DFT results

Fe₂Ni in No. 65 by PBEsol+SOC => net spin moment 1.80 Bohr magnetons per atom
In₂Al₃P₄As in No. 160 by DFT (LDA) => hole effective mass (harmonic mean over directions) 0.244 m0
Pb₂MgS₃ in No. 164 by PET-OMat-S (machine-learned potential) => heat of formation -0.79 eV atom⁻¹
Pt₇Sb in No. 225 by DFT-HSE06 => calculated E_gap 0.00 eV
ordered GaAs₀.₅Sb₀.₅ in No. 156, uniaxial strain ∥ [112̄0]: -1.2% by DFT (LDA) => strain energy per atom 1.008 meV per atom, σ_uniaxial (tensile > 0) -1.153 GPa
H4MgCdO4 in P1 by r²SCAN+D3(BJ)-ATM => average electronic part of the relative permittivity 2.893, static refractive index n(0) averaged over directions 1.701
Cs₂Be₂BrCl₅ in No. 8 by optPBE-vdW => ΔH_mix relative to CsBeCl₃ (C2/m) and CsBeBr₃ (C2/m) 3.977 meV per atom
Ba3Sc2Cu2O5Se2 in I4/mmm by DFT-PBEsol (remark: without LO-TO splitting) => highest phonon wavenumber at q = 0 (without LO–TO splitting) 713 cm⁻¹
RuPdGe₂ in No. 123 by DFT-PBEsol => lowest optical phonon frequency at Γ (imaginary shown as negative) 69.47 cm⁻¹
A15 Nb₃Ge, uniaxial strain ∥ [110]: +1.5% by DFT (LDA) => calculated E_gap 0.00 eV [experiment: unstrained Nb3Ge (Pm-3n): band gap 0 eV (a metal, no gap)]
C₃IN in No. 11, pressurized to 1.5 GPa by DFT (LDA) (remark: without LO-TO splitting) => highest phonon wavenumber at q = 0 (without LO–TO splitting) 2281 cm⁻¹
CaPb₄Se₄S in No. 87 by PET-OMat-S (machine-learned potential) => Debye temperature from elastic constants 206.4 K
Ta₂Ti₂CN₃ in No. 156 by DFT-PBEsol => mean atomic volume 10.3 Å³/atom
GaAlB₂N₄ in No. 38, biaxially strained by -0.8% in the (001) plane by OFR2 => mean atomic volume 8.2 Å³/atom
pyrite-type SnO₂ in No. 205, uniaxial strain ∥ [111]: +0.5% by PET-MAD-S 1.6 (machine-learned potential) => lowest optical phonon frequency at Γ (imaginary shown as negative) 108.8 cm⁻¹
gamma-Si₃N₄ in No. 227, biaxially strained by +3% in the (111) plane by DFT-r2SCAN => lowest optical phonon frequency at Γ (imaginary shown as negative) 296.1 cm⁻¹
Sr₂BeP₂ in No. 36 by DFT-PBEsol => heat of formation -0.92 eV atom⁻¹
CdZnAl₃InO₈ in No. 8 by DFT-PBEsol => average electronic part of the relative permittivity 4.033, static refractive index n(0) averaged over directions 2.008
Hf₃TiRh₄As₄ in No. 215 by SOGGA11 => ne − no 0.000
CdPb₃Se₂STe in No. 8 by DFT-PBEsol => speed of sound (shear waves, polycrystal) 1.246 km s⁻¹, Debye temperature from elastic constants 134.1 K
TaZrCN in No. 160 by r²SCAN+SOC => density of states within about 0.2 eV of the Fermi energy 0.291 states/eV per atom, Fermi velocity averaged over the Fermi surface 7.531 10⁵ m/s
BaZnOS in No. 186 by DFT-PBEsol => heat of formation -1.83 eV atom⁻¹
MoN₂ in No. 181 by BEEF-vdW => mean atomic volume 20.9 Å³/atom
K3Ta2BiO9 in P-3m1, +2.25% biaxial strain in the (0001) plane by WC => calculated E_gap 1.26 eV